Computed values

Calculations on the neutral magnesium vacancy in normal spinel magnesium aluminum oxide (relative to the pure elements, supercell of 28 atoms) with DFT-LDA yield a formation energy of 9.51 eV.
Calculations on the (110) facet of Heusler Rh2MnGe in No. 225 (6.4 Å thin film) with DFT (r2SCAN) yield a net magnetic moment of 1.19 μB per atom.
With MACE-MPA-0 (machine-learned potential), we obtain for SiGe3O8 in No. 5 a shear modulus (Hill average) of 27.43 GPa, a Young's modulus (Hill average) of 54.63 GPa and an energy of mixing from SiO2 and GeO2 in the P41212 structure of 5.099 meV/atom.
Calculations on Ni2PdPtGe4 in No. 6 with DFT (r2SCAN) yield a density of states within about 0.4 eV of the Fermi level of 0.333 states/eV per atom.
Calculations on the (100) facet of SnZr2SiO8 in No. 119 (6.8 Å thin film) with DFT (PBE) yield a surface energy of 0.48 J/m².
With PBE+D4, we obtain for oxygen-site nitrogen (next to 3 In and 1 Zn) in InGaZnO4 (indium gallium zinc oxide) in No. 160 (25% N doping) a net spin moment of the cell of 1 μB and a largest spin moment on one atom of 0.940 μB.
With DFT (r2SCAN), we obtain for the (100) surface of Pb2SnSe3 in Immm (8.5 Å film) a surface energy of 0.24 J/m².
Calculations on a neutral Al vacancy (4-fold site) in RuCuAl4 in R-3m (24-atom cell) with DFT (PBEsol) yield a density of states within about 0.4 eV of the Fermi level of 0.448 states/eV per atom.
Calculations on hafnium-site indium in TiHf2S6 in No. 164 (12.5% In doping) with hybrid DFT (HSE06) yield a calculated widest gap near the Fermi level of 0.764 eV and a calculated gap between filled and empty levels of 0.000 eV.
With r2SCAN+D3(BJ)-ATM, we obtain for a 2D slab of Sn2S3Se in No. 8 (number of layers: 2) (remark: doubtful) a hole mass (harmonic mean over directions) of 0.477 m_e.
With DFT (PBEsol), we obtain for a neutral F interstitial in Hf3TiO8 in I-42m (24-atom cell) a largest shift of a host atom of 0.890 Å.
With DFT (PBE), we obtain for zinc-site iron in 2H-zinc(II) sulfide (5.56% Fe doping) a lattice constant a of 3.844 Å, a lattice constant c of 6.304 Å, a mean distance from the doped site to its 4 nearest neighbours of 2.332 Å and a change in volume per atom of -0.174 %.
With DFT (PBEsol), we obtain for the (11-20) facet of B82-AlZr2 (7.3 Å thin film) a density of states within about 0.2 eV of the Fermi level of 1.304 states/eV per atom.
With PET-MAD-S 1.6 (machine-learned potential), we obtain for PbSi5C6 in No. 8 a bulk modulus of 194 GPa.
Calculations on AlIn3N4 in No. 6 with PBEsol+D3(BJ) (remark: doubtful: the gap is so narrow that the bands may be crossed or inverted) yield a calculated band gap of 0.08 eV.
With DFT (PBEsol), we obtain for the (11-20) surface of AuCd in P-6m2 (6.1 Å film) a surface energy of 0.79 J/m².
With DFT (PBE), we obtain for the (110) facet of Ni2FeBe in No. 123 (7.2 Å thin film) a net magnetic moment of 0.82 μB per atom.
With DFT (PBEsol), we obtain for a neutral F interstitial in spinel ZnIn2O4 in Fd-3m (28-atom cell, from the pure elements) a formation energy of 0.56 eV.
Calculations on the (11-20) surface of PbSi9 in R3m (5.9 Å film) with DFT (PBE) yield an electron affinity of 3.99 eV.
With DFT-LDA, we obtain for cubic BAs in F-43m a shear modulus (Hill average) of 135.4 GPa, a Young's modulus (Hill average) of 308.9 GPa, an elastic constant C11 of 288.9 GPa, an elastic constant C12 of 70.79 GPa, an elastic constant C44 of 156.4 GPa and a Poisson's ratio (Hill average) of 0.141. In the lab, it shows a shear modulus of 128 GPa (cubic), a Young's modulus of 388 GPa (cubic, single crystal), a C11 of 285 GPa (zinc blende, single crystal, surface acoustic waves and picosecond ultrasonics), a C12 of 79.5 GPa (zinc blende, single crystal, from C11 and literature bulk modulus), a C44 of 149 GPa (zinc blende, single crystal, 300 K, picosecond ultrasonics with literature bulk modulus) and a Poisson's ratio of 0.22 (cubic).
Calculations on the (001) facet of scheelite-type lead(II) tungstate (6.0 Å thin film) with DFT (r2SCAN) yield a surface energy of 0.32 J/m².
With DFT (PBE), we obtain for the (010) facet of Al2AgNi in No. 12 (8.5 Å thin film) a mean distance to the nearest neighbour of 2.538 Å, a distance between the film's outermost nuclei of 7.201 Å and a shortest distance between two atoms of 2.418 Å.
With DFT (PBEsol), we obtain for the (100) facet of BiFeI in No. 31 (7.5 Å thin film) a work function of 4.18 eV.
With vdW-DF-cx, we obtain for Ba6N2AsP in Fm-3m a highest zone-centre vibration of the computed cell of 389.1 cm⁻¹.